| compound | symmetry | system | functional | remark | result | expt. |
|---|---|---|---|---|---|---|
| La2CrCoO6 (lanthanum chromium cobalt oxide) | R-3 | - | PBEsol | doubtful | G_VRH 85.51 GPa; E_VRH 224.6 GPa; largest normal-mode wavenumber at the simulation cell's Brillouin-zone center 622.5 cm⁻¹; energy of mixing ΔE_mix (reference states: LaCoO3 and LaCrO3, both in space group R-3c) -15.48 meV atom⁻¹; VRH Poisson's ratio 0.313; polycrystalline longitudinal elastic wave velocity vl 6.577 km s⁻¹ | - |
| In4GaPAs4 | R3m | +4.5% biaxial strain in the (0001) plane | HISS | - | calculated Eg 0.5 eV | - |
| HfSc2Mn3Ge3 (hafnium scandium manganese germanide) | Amm2 | - | PET-OMat-S (machine-learned potential) | - | G_VRH 67.03 GPa; E_VRH 166.8 GPa; largest normal-mode wavenumber at the simulation cell's Brillouin-zone center 294.2 cm⁻¹; energy of mixing ΔE_mix (reference states: ScMnGe and HfMnGe, both in space group P-62m) -1.222 meV atom⁻¹; VRH Poisson's ratio 0.244; polycrystalline longitudinal elastic wave velocity vl 5.176 km s⁻¹ | - |
| Zn2Cd3SSe4 | Imm2 | +1.5% biaxial strain in the (001) plane, other dimensions held | HSE06 | - | calculated minimum direct band gap 1.751 eV; ΔE vs. the undeformed cell 4.242 meV atom⁻¹; half-trace of the in-plane stress tensor (compression negative) 1.698 GPa | - |
| B3N2As | I-4m2 | at 7.5 GPa | PBEsol | - | calculated Eg 0.5 eV | - |
| ScAsO4 (scandium orthoarsenate) | I41/a | - | MACE-MPA-0 (machine-learned potential) | without LO-TO splitting | top zone-centre optical mode 755 cm⁻¹ | - |
| Sn3Ge3SiC | Pm | - | PET-OMAD-S (machine-learned potential) | - | formation enthalpy 0.4 eV/atom | - |
| MgTiO3 (magnesium titanium trioxide) | C2/m | - | PET-OMAD-S (machine-learned potential) | - | volume 11 Å3/atom | MgTiO3 (R-3): volume = 10.25 Å³/atom (diffraction) |
| MgCu2SiSeTe3 | Cm | +2.25% biaxial strain in the (001) plane, other dimensions held | PET-MAD-S 1.6 (machine-learned potential) | - | lowest optical-branch frequency at the BZ center (negative for an imaginary mode) 59.12 cm⁻¹ | - |
| β-cristobalite SiO2 | I-42d | +3% uniaxial strain along [100] | r²SCAN | without LO-TO splitting | top zone-centre optical mode 1154 cm⁻¹ | unstrained SiO2 (rutile (stishovite), P42/mnm): highest zone-centre phonon = 967 cm⁻¹ (Raman scattering) |
| Zr-Ru compound Zr4Ru | I4/m | - | PET-MAD-S 1.6 (machine-learned potential) | without LO-TO splitting | top zone-centre optical mode 192 cm⁻¹ | - |
| Ba2Te2SeS | P1 | - | HSE06 | doubtful: it includes the strain energy of another functional's geometry | energy of mixing ΔE_mix (reference states: Ba2Se3S and Ba2Te3S, both in space group P1) 12.44 meV atom⁻¹ | - |
| HfCuGe (hafnium copper germanide) | P63/mmc | - | HSE06 | - | density of states within about 0.2 eV of the Fermi energy 0.283 states/eV per atom | - |
| In4GaP4As | Imm2 | - | AK13 | - | hole effective mass (harmonic mean over directions) 0.272 m_e | - |
| Lu2Ni2Te | P-6m2 | - | PBEsol | - | formation enthalpy -0.7 eV/atom | - |
| In2Ga2PAs3 | P3m1 | +3.6% uniaxial strain along [0001] | PET-OMAD-S (machine-learned potential) | - | volume 25 Å3/atom | - |